Computed values

hexagonal Mn3Ge(0001) surface (space group P63/mmc) | r²SCAN | work function 4.20 eV
Zr4Cu3 (space group I4/mmm) | r²SCAN | formation energy -0.11 eV per atom
Sc2TiN2 (space group Immm) | r²SCAN | volume 12.9 Å³ per atom
Ba2TiSi2O8 (space group P4bm) | GGA-PBEsol | shear modulus 33 GPa | Young's modulus 88 GPa [observed: shear modulus 43.3 GPa (fresnoite, 298 K, isotropic average)]
Hf2Ni3P3 (space group Pnma) | r²SCAN | calculated band gap 0.00 eV
Ge2Te3 (space group P1) | HSE | calculated band gap 1.73 eV
BaPd (space group Cmcm) | r²SCAN | volume 30.6 Å³ per atom
Ba3Cr2O8 (space group R-3m) | r²SCAN | volume 15.7 Å³ per atom [observed: volume 15.68 Å³/atom (296 K, diffraction)]
TiIr3Al2 (space group P4/mmm) | r²SCAN | volume 13.9 Å³ per atom
BaHgIn (space group Imm2) | r²SCAN | density 7.76 g/cm³ | energy above competing phases -7 meV/atom | states at Fermi level 0.44 per eV per atom
NiMnIn2O6 (space group P21/c) | r²SCAN+U | bulk modulus 194 GPa
Cs2Mg3SnP4 (space group Cm) | HSE | calculated least direct gap 0.78 eV